Calculated properties

optPBE-vdW run on WNb2, (001)-oriented film, approx. thickness 10 Å, Si instead of the outermost Nb finished: DOS near EF (about ±0.2 eV) = 0.667 states/eV per atom
PBE0 run on orthorhombic Pb2SeTe in Pmm2, No. 25 finished: calculated energy gap = 1.5 eV [measured: PbSe0.5Te0.5 (alloy, Fm-3m): band gap = 0.3 eV (300 K, optical gap)]
PBEsol run on orthorhombic YGeBi in Cmcm, No. 63, neutral Y on the Bi site, 30-atom simulation cell finished: DOS near EF (about ±0.4 eV) = 0.422 states/eV per atom
r2SCAN+rVV10 run on cubic SnFeNbLi in F-43m, No. 216, (1 1 0) surface plane, 8.6-Å-thick slab finished: net spin moment = 0.2 μ_B/atom